Computed values

With HSE06 hybrid DFT, we obtain for MgZnNF (space group I4$_1$md) a volume per atom of 10.8 Å³/atom. Calculations on Cd$_2$B$_2$O$_5$ (space group P$\bar{1}$) with r2SCAN meta-GGA yield a volume per atom of 11.7 Å³/atom. When it is measured, the volume is 11.68 Å³/atom (293 K, diffraction). With r²SCAN+U, we obtain for KNiBO$_3$ (space group P2$_1$3) a volume per atom of 13.1 Å³/atom. With r2SCAN meta-GGA, we obtain for MgC7 (space group Cmmm) a volume per atom of 8.9 Å³/atom. Calculations on CsCdZn$_3$Ga$_3$Al$_2$Te$_3$Se$_9$ (space group P1) with r²SCAN+rVV10 yield a volume per atom of 26.9 Å³/atom. With r2SCAN meta-GGA, we obtain for Au$_4$Ge$_3$P$_5$ (space group Pc) a volume per atom of 19.7 Å³/atom. With r²SCAN+rVV10, we obtain for SnTaS$_3$ (space group P1) a volume per atom of 20.9 Å³/atom. Calculations on Ti$_3$Mn$_3$AlSi$_2$ (space group P$\bar{6}$2m) with r2SCAN meta-GGA yield a volume per atom of 14.7 Å³/atom. Calculations on LiBaGa$_2$AlN$_4$ (space group P4$_2$/m) with r²SCAN+rVV10 yield a volume per atom of 12.5 Å³/atom. Calculations on TiRuO$_3$ (space group R$\bar{3}$) with DFT (PBEsol) yield a volume per atom of 10.2 Å³/atom. With r²SCAN+rVV10, we obtain for ThSnAsN (space group P-3m1) (no spin) a volume per atom of 22.4 Å³/atom. With r2SCAN meta-GGA, we obtain for Cs$_2$Ba$_3$Mo$_3$Re$_2$O$_{20}$ (space group I4$_1$/a) a volume per atom of 18.3 Å³/atom. Calculations on Ta14NbSn (space group Cmmm) with r2SCAN meta-GGA yield a volume per atom of 18.2 Å³/atom. Calculations on K$_3$MoO$_5$ (space group P3m1) with r²SCAN+U yield a volume per atom of 19.0 Å³/atom. Calculations on Mg4NbRh4Al (space group Cmmm) with r2SCAN meta-GGA yield a volume per atom of 16.0 Å³/atom. Calculations on GaAlO3 (space group R3c) with HSE06 hybrid DFT yield a volume per atom of 9.0 Å³/atom.